DFT results

According to PBEsol, AsBrCd₂ (space group P3m1, trigonal) has a lattice constant a of 4.431 Å, a lattice constant c of 7.130 Å, a density of 5.200 g/cm³, a mean distance to the nearest neighbour of 2.623 Å and a shortest distance between two atoms of 2.533 Å. At the vdW-DF-cx level, a (10-10) slab of iron monosilicide (FeSi) (~7 Å thick) shows a net magnetic moment of 0.30 μB/atom. According to r²SCAN+rVV10, a neutral Vac<sub>Zr</sub> center in HZO (HfZrO<sub>4</sub>) (space group P-4m2) (24-atom host supercell, chemical potentials taken from the elemental phases) (remark: doubtful: it includes the strain energy of another functional's geometry) has a formation energy of 17.16 eV. At the r²SCAN level, a neutral W vacancy in WMo3N4 (space group P-3m1) (32-atom cell, from the pure elements) shows a formation energy of -0.83 eV. At the PBE level, an O<sub>C</sub> center in Ti<sub>2</sub>CN (space group Pmm2) (25% O-doped) (remark: doubtful) shows a density of states within about 0.4 eV of the Fermi level of 0.670 states/eV per atom. According to r²SCAN, OsRuFe<sub>6</sub>C<sub>8</sub> (space group R3) (remark: doubtful: it includes the strain energy of another functional's geometry) has an energy of mixing from RuFe3C4 and OsFe3C4 in the R3 structure of -0.061 meV/atom. At the r²SCANh level, monoclinic InGaO<sub>3</sub> (1 0 0) (6.4 Å thin film) shows a calculated band gap of 3.45 eV. In experiments on bulk InGaO3 (β-Ga2O3 type, C2/m), the band gap is 3.3 eV (approximate). According to PBE0@PBE, rock-salt strontium telluride (1 1 0) (11.9 Å thin film) has a calculated band gap of 2.92 eV. In the lab, bulk SrTe (Fm-3m) shows a smallest direct gap of 3.6 eV (optical spectroscopy). According to r²SCAN+rVV10, Na<sub>2</sub>PdC<sub>2</sub> (11-20) (space group P-3m1) (8.9 Å thin film) (remark: doubtful: it includes the strain energy of another functional's geometry) has a surface energy of 0.58 J/m2. According to PBE+D3(BJ), SnSSe (space group P2<sub>1</sub>/m) has a formation energy of -0.46 eV/atom. According to PBEsol, a (100) slab of LaSbTe (about 9 Å thick, orientation given in the ordered crystal's axes, with phosphorus in place of the outermost tellurium) has a work function of 4.33 eV. At the PBE level, TiIrO<sub>4</sub> (space group Pmmm) shows a density of states within about 0.4 eV of the Fermi level of 0.265 states/eV per atom. According to optB86b-vdW, millerite (NiS) (space group R3m) has a density of states within about 0.2 eV of the Fermi level of 0.463 states/eV per atom. According to MACE-MPA-0 (machine-learned potential), a Zn<sub>Ag</sub> center (9-fold site) in Ag<sub>5</sub>O<sub>6</sub>I (space group R-3c) (1/10 substitution) has a substitution energy of -1.46 eV. According to LDA, B2 rhodium aluminide (1 1 0) (space group Pm-3m) (10.6 Å thin film) (remark: doubtful: it includes the strain energy of another functional's geometry) has a surface energy of 2.31 J/m2. At the PBEsol level, a Pt<sub>Co</sub> center in B2 SiCo (1/16 substitution) shows a largest spin moment on one atom of 0.549 μB.